Cd2PbSSe2 (space group P3m1, #156) was studied in LDA+SOC, where its theoretical band gap equals 0.00 eV.
ordered W0.75Mo0.25Ta2 (space group Immm, #71) was studied in DFT-r2SCAN, where its longest distance from W to its first shell of neighbours equals 2.840 Å.
Within DFT-HSE06, Ruddlesden-Popper strontium orthotitanate (space group I4/mmm, #139) (+1.5% (110) biaxial strain, out-of-plane dimension fixed) is found to have a theoretical band gap of 3.50 eV. As measured, Sr2TiO4 (I4/mmm) has an optical gap of 3.46 eV (from a Tauc plot for an indirect gap, at an unstated temperature, by diffuse reflectance, on a powder).
ordered SrAs0.25P2.75 (space group P1, #1) was studied in PET-OMat-S (machine-learned potential), where its lowest optical phonon at the zone centre (negative if imaginary) equals 34.09 cm⁻¹.
indium arsenate (InAsO4) (space group I-4, #82) was studied in DFT-PBEsol, where its elastic constant C33 equals 14.62 GPa, its elastic constant C44 equals 6.78 GPa, its Poisson's ratio (Hill average) equals 0.318, its longitudinal speed of sound in a polycrystal equals 2.507 km/s, its transverse speed of sound in a polycrystal equals 1.296 km/s and its elastic Debye temperature equals 162.1 K.
Within PET-MAD-S 1.6 (machine-learned potential), Ag3P2Pt3Y2 (space group Fmm2, #42) is found to have a bulk modulus of 107 GPa.
MgCdSeS (space group Pmm2) (-1.5% biaxial strain in the (001) plane) was studied in DFT-HSE06, where its longest distance from Se to its first shell of neighbours equals 2.802 Å and its strain normal to the (001) plane equals 1.151 %.
Mn2Ni3RuSc2 (space group Fmmm, #69) was studied in DFT-r2SCAN, where its density equals 6.970 g/cm³, its mean distance to the nearest neighbour equals 2.627 Å, its lattice constant a equals 6.414 Å, its lattice constant b equals 8.325 Å, its lattice constant c equals 8.512 Å and its mean distance from the Ru site to its 12 nearest neighbours equals 2.756 Å.
Within HSEsol, CdO5SiSn (space group C2/c, #15) (-0.8% uniaxial deformation along [001]) is found to have a theoretical band gap of 4.09 eV.
Within PBEsol+SOC, CoIr8Ru (space group P4/m, #83) (remark: doubtful: it includes the strain energy of another functional's geometry) is found to have an energy of mixing from Ir4Co and Ir4Ru in the I4/m structure of 4.303 meV/atom.
Within SCAN+rVV10, ordered Sc0.5Al0.5N (space group Pmc21, #26) (remark: doubtful: it relaxed to a cell whose proportions differ from the given one's by over 8%) is found to have a volume of 12.0 Å³ per atom.
titanium dioxide (TiO2) (space group P21/c, #14) (at the lattice parameters of HfO2) was studied in PBE0 (remark: doubtful: a control may not isolate what it is meant to, or may not be quite as described), where its theoretical band gap equals 4.88 eV. Experiment gives unstrained TiO2 (anatase, I41/amd) a band gap of 3.2 eV (bulk value).
Within PET-MAD-S 1.6 (machine-learned potential), AgTe2Tl (space group C2/m, #12) is found to have a highest zone-centre vibration of the computed cell of 121.7 cm⁻¹.
Hg2S4SeZn3 (space group I-4m2, #119) was studied in PBE0+SOC, where its theoretical smallest direct gap equals 1.854 eV.
ordered AlAs0.8Sb0.2 (space group R3m, #160) was studied in SevenNet-0 (machine-learned potential) (remark: without LO-TO splitting), where its highest zone-center phonon equals 329 cm⁻¹.
Within bond-order (force field), wurtzite cadmium selenide (space group P63mc, #186) ((10-10)-plane biaxial strain: +1%) is found to have an energy relative to the unstrained cell of 1.447 meV/atom and a mean in-plane stress, positive in tension of 0.864 GPa.
Within DFT-r2SCAN, SrGa2Bi (space group P4/mmm) is found to have a lowest optical phonon at the zone centre (negative if imaginary) of -58.51 cm⁻¹.
Within DFT-PBEsol, Al6Ti2Zr (space group P6/mmm, #191) is found to have a bulk modulus of 113 GPa.
ordered GaSb0.375As0.625 (space group I-4m2, #119) was studied in DFT-HSE06, where its theoretical band gap equals 0.58 eV.
K2NaLiSSe (space group Pmm2) (+1% biaxial strain in the (100) plane, other dimensions held) was studied in HSE12s, where its theoretical smallest direct gap equals 3.439 eV.
Within DFT-HSE06, ClCsO3 (space group R3m, #160) is found to have a volume of 20.6 Å³ per atom. Experimentally, it has a volume of 19.67 Å³/atom (298 K, diffraction).
GaAl5As6 (space group C222) was studied in rev-vdW-DF2, where its theoretical smallest direct gap equals 1.385 eV.
Within DFT-r2SCAN, Al2WZn (space group Fmmm, #69) is found to have a volume of 14.6 Å³ per atom.
sodium hexafluorotantalate (NaTaF6) (space group P42/mcm, #132) was studied in DFT-PBEsol, where its elastic constant C44 equals -1.33 GPa.
Cd2HgMg2SeTe4 (space group Cm, #8) ((010)-plane biaxial strain: -3%) was studied in DFT-PBEsol, where its lowest optical phonon at the zone centre (negative if imaginary) equals 19.57 cm⁻¹.
CGeV2 (space group R3m, #160) was studied in r2SCAN+SOC, where its volume equals 11.7 Å³ per atom.
P2Sc3Se2 (space group C2/m, #12) was studied in DFT-PBEsol, where its bulk modulus equals 60 GPa.
Al2MnTe4 (space group I-42m, #121) was studied in DFT-PBEsol, where its largest spin moment on one atom equals 4.203 μB.
Within DFT-HSE06, AgBaBiSr (space group F-43m, #216) is found to have a theoretical band gap of 0.25 eV.
Within DFT (LDA), HfO6Sn2 (space group Cm, #8) is found to have a theoretical band gap of 1.99 eV.
Al2N5Sc2Y (space group I4/mmm, #139) was studied in SOGGA11, where its formation energy equals -1.31 eV per atom.
Within BEEF-vdW, MoTi3 (space group Cmcm, #63) is found to have a formation energy of -0.03 eV per atom.